Calculated properties

When CaZnGa3 [I-4m2] is calculated with DFT-HSE06, the atomic volume is 19.6 Å³ per atom. When trigonal YbAg₂P₂ [P-3m1, #164] (in the YbZn₂P₂ lattice) is calculated with DFT-PBEsol, the mean nearest-neighbor separation is 2.520 Å and the mean bond length between the Ag site and its 4 nearest neighbours is 2.503 Å. We ran DFT-r2SCAN on cubic double perovskite Ba₂BiTaO₆ (external pressure of 2.5 GPa) and found that its theoretical Eg^dir is 2.942 eV. As measured, Ba2BiTaO6 (R-3) has a band gap of 3.2 eV (film, 40 nm, optical absorption). When tetragonal Ta₂Co₂AlP [I-42d, #122] is calculated with SevenNet-0 (machine-learned potential) (remark: without LO-TO splitting), the ω_max(Γ) is 292 cm-1. We ran MACE-MPA-0 (machine-learned potential) on cubic SrFe₇O₁₂ [Im-3, #204] and found that its Voigt–Reuss–Hill shear modulus is 57.69 GPa, its Young's modulus (Voigt–Reuss–Hill average) is 154.0 GPa, its C11 is 216.0 GPa, its C12 is 125.0 GPa, its C44 is 67.63 GPa and its ν_VRH is 0.335. When URuGa5 [P4/mmm] (+1.2% shear strain between [110] and [001]) is calculated with DFT-HSE06 (remark: not the ground state), the theoretical band gap Eg is 0.00 eV. When cubic TiMnCoSn [F-43m, #216] is calculated with BEEF-vdW, the lowest q = 0 optical phonon frequency ν_opt (minus sign if imaginary) is 219.8 cm-1. We ran SG4 on monoclinic Cu₂ZnY₂S₅ [Cm, #8] (remark: doubtful) and found that its reciprocal of the direction-averaged inverse hole effective mass is 1.126 m_0. We ran rev-vdW-DF2 on monoclinic TaW₂S₆ [Cm, #8] (-0.8% uniaxial strain parallel to [010]) and found that its density of states N(E) averaged over approximately EF ± 0.2 eV is 0.330 states/eV per atom, its ΔE vs. the undeformed cell is 0.849 meV atom⁻¹ and its σ (uniaxial, tension positive) is -1.729 GPa. We ran DFT-PBEsol on monoclinic Ag₂ZnGa₂S₅ [Cm, #8] and found that its reciprocal of the direction-averaged inverse hole effective mass is 0.726 m_0. We ran r2SCAN+rVV10 on trigonal NbSnS₃Se [P3m1, #156] and found that its density of states N(E) averaged over approximately EF ± 0.2 eV is 0.375 states/eV per atom. We ran DFT-PBE on cubic Hf₉Fe₆CoIn₁₄ [Fm-3m, #225] and found that its atomic volume is 19.6 Å³ per atom.